Calculated properties

NaLiPo in P4/nmm, #129, Sb_Po, 1/8 substitution; DFT-r2SCAN; calculated largest gap near EF: 1.555 eV; calculated HOMO-LUMO energy gap ΔEHL: 0.000 eV
InGa2Al3P6 in P3m1; DSH; calculated largest gap near EF: 2.118 eV; calculated HOMO-LUMO energy gap ΔEHL: 2.118 eV
manganese disulfide, two-dimensional crystal; r2SCAN+rVV10; calculated largest gap near EF: 0.555 eV; calculated HOMO-LUMO energy gap ΔEHL: 0.555 eV
Mg₅ZnO₆ in P4/mmm, #123, Ag_Zn, 1/4 substitution; r2SCAN+rVV10 (remark: doubtful: the moment doesn't fit the electron count, so bands are partly filled on this k-mesh); calculated largest gap near EF: 2.014 eV; calculated HOMO-LUMO energy gap ΔEHL: 0.000 eV
Fr₄IrO₄ in C2/m, #12; DFT-HSE06 (remark: not the ground state); calculated largest gap near EF: 1.852 eV; calculated HOMO-LUMO energy gap ΔEHL: 1.852 eV; largest atomic spin magnetic moment: 1.433 μ_B
wurtzite-derived magnesium germanium nitride, Au_Mg, 1/8 substitution; DFT-HSE06; calculated largest gap near EF: 1.573 eV; calculated HOMO-LUMO energy gap ΔEHL: 1.100 eV; total magnetic moment per cell: 1 μ_B; largest atomic spin magnetic moment: 0.351 μ_B; vs measured: MgGeN2 (Pna21): band gap = 4.28 eV (film, optical transmittance)
LiLa₂MoO₆ in P2₁/c, #14, neutral V_Mo, 40 atoms per supercell; DFT-PBEsol (remark: doubtful); calculated largest gap near EF: 1.664 eV
2H-tungsten disulfide in P6₃/mmc, #194; DD-RSH-CAM; calculated largest gap near EF: 1.584 eV; calculated HOMO-LUMO energy gap ΔEHL: 1.584 eV; vs measured: band gap = 1.35 eV (indirect, bulk)
chalcopyrite CdGeP2 in I-42d, Pt substituting for Cd, 1 in 10; DFT-PBEsol; calculated largest gap near EF: 0.263 eV; calculated HOMO-LUMO energy gap ΔEHL: 0.263 eV; vs measured: undoped CdGeP2 (I-42d): band gap = 1.8 eV
TaNbO₅ in C2, #5, neutral Ta_Nb, 28 atoms per supercell; DFT-HSE06; calculated largest gap near EF: 4.353 eV; calculated HOMO-LUMO energy gap ΔEHL: 4.353 eV
KH₄MnO₂Cl₃ in P1̄, #2; DFT (LDA); calculated largest gap near EF: 2.432 eV; calculated HOMO-LUMO energy gap ΔEHL: 2.432 eV
MgPbS₂ in R3̄m, #166, Ga_Pb, 1/16 substitution; DFT-PBEsol; calculated largest gap near EF: 0.565 eV; calculated HOMO-LUMO energy gap ΔEHL: 0.000 eV
gallium nitride in P4₂/mnm, #136; DFT-HSE06; calculated largest gap near EF: 3.186 eV; calculated HOMO-LUMO energy gap ΔEHL: 3.186 eV; vs measured: GaN (wurtzite, P63mc): band gap = 3.42 eV (300 K)
Ge₁₁Si in R3, #146, neutral Siᵢ, 48 atoms per supercell; DFT-HSE06; calculated largest gap near EF: 0.405 eV; calculated HOMO-LUMO energy gap ΔEHL: 0.000 eV
RuSi₄P₄ in P1, #1; r2SCANh; calculated largest gap near EF: 2.238 eV; calculated HOMO-LUMO energy gap ΔEHL: 2.238 eV; vs measured: optical gap = 1.9 eV (at an unstated temperature, by diffuse reflectance)
MgLa2GeO6 in R-3, Si substituting for Ge, 1 in 4; DD-RSH-CAM; calculated largest gap near EF: 7.090 eV; calculated HOMO-LUMO energy gap ΔEHL: 7.090 eV
Sc2Zn2O5 in P-3m1, neutral Zn vacancy, 36-atom cell; DFT-HSE06; calculated largest gap near EF: 3.675 eV; total magnetic moment per cell: 2 μ_B; largest atomic spin magnetic moment: 0.339 μ_B
AlBNP in R3m, neutral P vacancy, 64-atom cell; HSE06+D3(BJ); calculated largest gap near EF: 1.354 eV; calculated HOMO-LUMO energy gap ΔEHL: 0.000 eV
Sr2MnAsO6 in I4/m, neutral Mn vacancy, 40-atom cell; HISS; calculated largest gap near EF: 1.544 eV; calculated HOMO-LUMO energy gap ΔEHL: 1.544 eV; total magnetic moment per cell: 9 μ_B; largest atomic spin magnetic moment: 2.816 μ_B
ordered In₀.₆₂₅Ga₀.₃₇₅Se in Pm, #6, neutral V_Ga (site 1 of 3), 32 atoms per supercell; HISS (remark: doubtful); calculated largest gap near EF: 0.819 eV; total magnetic moment per cell: 0.500 μ_B; largest atomic spin magnetic moment: 0.054 μ_B
In₄GaAl₂As₇ in R3m, #160; DFT-HSE06; calculated largest gap near EF: 0.703 eV; calculated HOMO-LUMO energy gap ΔEHL: 0.703 eV
ZnAl₄O₇ in C2/c, #15; DFT-HSE06; calculated largest gap near EF: 5.863 eV; calculated HOMO-LUMO energy gap ΔEHL: 5.863 eV
Gd2Si2O7 in P21/c, neutral O vacancy (site 3 of 4), 44-atom cell; DFT-PBEsol; calculated largest gap near EF: 1.627 eV; calculated HOMO-LUMO energy gap ΔEHL: 1.627 eV
Sn₂Pb₁₉S₁₅Se₆ in Cm, #8, two solute atoms far from each other; DFT-HSE06; calculated largest gap near EF: 0.531 eV; calculated HOMO-LUMO energy gap ΔEHL: 0.531 eV